Task: estimate the SevenNet-l3i5 (machine-learned potential) result for a 2D slab of TiSTe (+1% biaxial strain in its plane) (remark: without LO-TO splitting).
Answer: highest phonon wavenumber at q = 0 (without LO–TO splitting) 305 cm⁻¹

Q: What does PET-OMAD-S (machine-learned potential) give for Al2NP (space group P3m1)?
A: The compression modulus is 109 GPa.

Q: What does GGA-PBE give for HfZrS4 (space group P21/m)?
A: The lowest q = 0 optical phonon frequency ν_opt (minus sign if imaginary) is 58.27 cm⁻¹.

Task: estimate the CHGNet 0.3.0 (machine-learned potential) result for cubic perovskite barium tin oxide.
Answer: Hill-averaged shear modulus GH 53.75 GPa, VRH Young's modulus 140.2 GPa, elastic tensor component C11 209.6 GPa, elastic tensor component C12 74.40 GPa, elastic tensor component C44 46.08 GPa and isotropic Poisson ratio (VRH) 0.304
As measured, it has a shear modulus of 99.9 GPa (ceramic, 298 K, 95% dense), a Young's modulus of 244 GPa (powder, ultrasonic pulse-echo) and a Poisson's ratio of 0.221 (polycrystal, 95% dense, ultrasonic pulse-echo).

Q: What does r²SCAN give for RuNiSi4 (space group R-3m)?
A: The average volume per atom is 13.9 Å^3/atom.

Q: What does GGA-PBE give for silicon dioxide (SiO2) (space group P213)?
A: The enthalpy of formation is -2.80 eV atom⁻¹.
In the lab, SiO2 (phase not stated) shows a formation enthalpy of -910.7 kJ/mol (298 K).

Q: What does PET-OMat-S (machine-learned potential) give for AuCu5Sn6 (space group P-3m1) (-1.5% biaxial strain in the (10-10) plane)?
A: The strain energy is 3.036 meV per atom and the average of the two in-plane principal stresses (tension taken as positive) is -1.525 GPa.

Task: estimate the GGA-PBEsol result for InAl2P2N (space group P3m1).
Answer: lowest q = 0 optical phonon frequency ν_opt (minus sign if imaginary) 55.84 cm⁻¹